Computed values

At the GGA-PBEsol level, PtCdH6 [R-3] (at 6 GPa) shows a computed smallest direct gap of 2.066 eV.

At the GGA-PBEsol level, stannic oxide (SnO2) [C2/c] shows a volume of 16.1 Å³ per atom. In the lab, SnO2 (P42/mnm) shows a volume of 11.92 Å³/atom (diffraction).

According to SevenNet-l3i5+D3(BJ) (machine-learned potential), CsNaO8I2 [R-3m] has a lowest optical phonon at the zone centre (negative if imaginary) of 42.62 cm⁻¹.

According to PBE+D3(BJ), CdCu2SiO4 [P-3m1] has a volume of 11.7 Å³ per atom.